First-principles data

Hf₂TiS₆ (space group P3̄m1) (+2% biaxial strain in the (0001) plane, other dimensions held) was studied in HSE06+D3, where its lowest optical phonon frequency at Γ (imaginary shown as negative) equals 14.02 cm-1. CdBe₆S₇ (space group R3m) was studied in SevenNet-0 (machine-learned potential), where its second-order elastic constant C44 equals 28.51 GPa, its Poisson's ratio (Voigt–Reuss–Hill average) equals 0.309, its isotropic aggregate VP equals 6.785 km/s, its transverse sound velocity vt of the polycrystalline aggregate equals 3.566 km/s and its ΘD (elastic) equals 473.5 K. Within DFT-PBEsol, Sc₂B₃N₅ (space group I4̄m2) (at 2 GPa) is found to have a lowest optical phonon frequency at Γ (imaginary shown as negative) of -158.6 cm-1. Ga₅N₄As (space group I4̄m2) (on the lattice of Al5N4As) was studied in HSE12s, where its electronic density of states near the Fermi level (within about 0.2 eV) equals 0.051 states/eV per atom. Within r2SCAN+rVV10, GeIBr2 (space group C2/m) (at 6 GPa) is found to have a volume per atom of 28.2 Å3/atom. CdGa₄Sb₄Te (space group R3m) (on the lattice of CdGa4Bi4Te) was studied in SOGGA, where its computed E_gap equals 0.00 eV. In experiments on unstrained CdGa4Sb4Te (alloy, F-43m), the band gap is 0.8 eV (300 K, handbook value). Ag₄TiS₄ (space group I4̄2m) was studied in DFT-PBEsol, where its average high-frequency dielectric constant equals 8.262 and its n∞ (orientational average) equals 2.874. Within PET-OMAD-S+D3(BJ) (machine-learned potential), Al₂SeSBr₂ (space group P1̄) (on the lattice of Al2SeSCl2) (remark: doubtful: it relaxed to a cell whose proportions differ from the given one's by over 8%) is found to have a lowest optical phonon frequency at Γ (imaginary shown as negative) of 44.47 cm-1. La₂YLuO₆ (space group P2₁/c) was studied in DFT-r2SCAN, where its static dielectric constant κ equals 34.9. Within DFT-PBEsol, Ru3AlNi2 (space group P3m1) is found to have a volume per atom of 12.5 Å3/atom. Within DFT-HSE06, Zr₂Ni₂Sn (space group Cmmm) (+1.5% biaxial strain in the (010) plane) (remark: without LO-TO splitting) is found to have an ω_max(Γ) of 244 cm-1. V₂Ir₃Ga (space group P4/mmm) was studied in DFT-PBEsol, where its lowest optical phonon frequency at Γ (imaginary shown as negative) equals 68.05 cm-1. Within PET-OMat-S (machine-learned potential), Co₄GaAl₃ (space group Pmmm) is found to have an E_f of -0.52 eV atom⁻¹. Within rVV10, CoPtSe4 (space group P2/m) (-3% uniaxial strain along [010]) is found to have a volume per atom of 20.0 Å3/atom. Te₂As₂Se (space group R3̄m) was studied in DFT (LDA), where its CBM effective mass equals 0.08 m_e. LuInO₃ (space group P2₁/m) was studied in r2SCAN+D3(BJ), where its lowest optical phonon frequency at Γ (imaginary shown as negative) equals 61.92 cm-1, its average high-frequency dielectric constant equals 3.772 and its n∞ (orientational average) equals 1.942.